CrPtO<sub>2</sub> (C2/m), +1.5% uniaxial strain along [001]; SevenNet-l3i5 (machine-learned potential); V/N 11.8 Å³ per atom
ScLaO<sub>3</sub> (P3m1), at 12 GPa; DFT (PBEsol); lowest Γ-point phonon frequency excluding acoustic modes (imaginary reported as negative) 156.7 cm⁻¹; direction-averaged optical dielectric constant 5.228; orientationally averaged refractive index in the long-wavelength limit 2.286; Δn (n<sub>e</sub> − n<sub>o</sub>) -0.053; vs lab value: ScLaO3 (Pnma): refractive index = 2.15 (film, ellipsometry at 400 nm)
Al<sub>3</sub>Ga<sub>2</sub>ScN<sub>6</sub> (Cm); r2SCAN meta-GGA; E<sub>f</sub> -1.30 eV/atom
Ag2CuSn (Pmn21); SevenNet-0 (machine-learned potential); E<sub>f</sub> 0.02 eV/atom
Pb<sub>3</sub>S<sub>2</sub>Se (Immm), +0.75% uniaxial strain along [100]; PET-MAD-S 1.6 (machine-learned potential); V/N 27.7 Å³ per atom
B<sub>4</sub>N<sub>3</sub>As (Amm2); r2SCAN meta-GGA (remark: doubtful: it includes the strain energy of another functional's geometry); E<sub>f</sub> -0.34 eV/atom
NaAsSeTe (P3m1); HSE06@PBE; calculated smallest direct gap 0.923 eV
TiGeSi<sub>4</sub>N<sub>8</sub> (F-43m); DFT (PBEsol) (remark: without LO-TO splitting); highest phonon wavenumber at q = 0 (without LO–TO splitting) 951 cm⁻¹
Ta<sub>4</sub>BC (P4/mcc); optB88-vdW (remark: doubtful: it includes the strain energy of another functional's geometry); relative energy vs. I422 ordering -12.91 meV per atom
cubic FeLaO<sub>3</sub>; PBEsol+U; largest local spin magnetic moment μ<sub>spin</sub> 4.357 Bohr magnetons; vs lab value: FeLaO3 (Pnma): ordered moment = 4.4 μB (for Fe, 110 K, neutron powder diffraction)
Bi2Al4O9 (Pbam), +2% uniaxial strain along [010]; DFT (PBE); V/N 12.5 Å³ per atom; vs lab value: unstrained Bi2Al4O9 (Pbam): volume = 11.91 Å³/atom (300 K, diffraction)
BiLiO<sub>3</sub> (R-3), on the lattice of LiNbO3; HSE06@PBE; calculated band-gap energy 2.85 eV; vs lab value: unstrained BiLiO3 (Pccn): optical gap = 1.8 eV (diffuse reflectance)
WCu (P4/mmm); WC; D(E) averaged from about 0.2 eV below to about 0.2 eV above E<sub>F</sub> 0.782 states/eV per atom; mean Fermi velocity ⟨v<sub>F</sub>⟩ 5.052 10⁵ m/s
NiIrGeSi (P2<sub>1</sub>/m); DFT (PBE); calculated band-gap energy 0.00 eV
AlGa<sub>5</sub>N<sub>6</sub> (Cm), -1.2% biaxial strain in the (001) plane; DFT (PBEsol); longest Al bond length in the first coordination shell 1.895 Å; perpendicular strain ε<sub>⊥</sub> along the (001) normal 0.907 %
Sr<sub>2</sub>BaGe<sub>3</sub>O<sub>9</sub> (P4/mmm); r2SCAN meta-GGA; crystal density 6.560 g/cc; mean nearest-neighbor separation 2.072 Å; unit cell dimension a 3.847 Å; c-axis lattice parameter 11.54 Å; average Ge-site bond length (6 nearest neighbors) 1.923 Å